Computed values

Compound	Symmetry	Case	Functional	Calculated band gap [eV]	expt.
tetragonal ordered CuS0.5Te0.5	P-4m2, #115	under biaxial strain of +0.8% in the (100) plane	SCAN	0.0	-
tetragonal rubidium hexabromotellurate(IV) (Rb2TeBr6)	I4/m, #87	-	hybrid DFT (HSE06)	2.8	Rb2TeBr6 (Fm-3m): optical gap 2.07 eV (powder, UV-visible absorption edge)
tetragonal LaZrZnCd	I4/mmm, #139	-	hybrid DFT (HSE06)	0.0	-
tetragonal HfTi2Hg3	P4/mmm, #123	-	hybrid DFT (HSE06)	0.0	-
rhombohedral Ag2BaGeCl6	R3, #146	-	r²SCAN+rVV10+SOC	3.2	-
Hg2Mn3S2Te3	R3m	on the lattice of Hg2Zn3S2Te3	DFT (PBEsol)	0.0	-
Al2Ga2PAs3	Pmm2	-	r²SCAN+SOC	1.5	-
tetragonal HfZrMoRh	P4mm, #99	at 9 GPa	hybrid DFT (HSE06)	0.0	-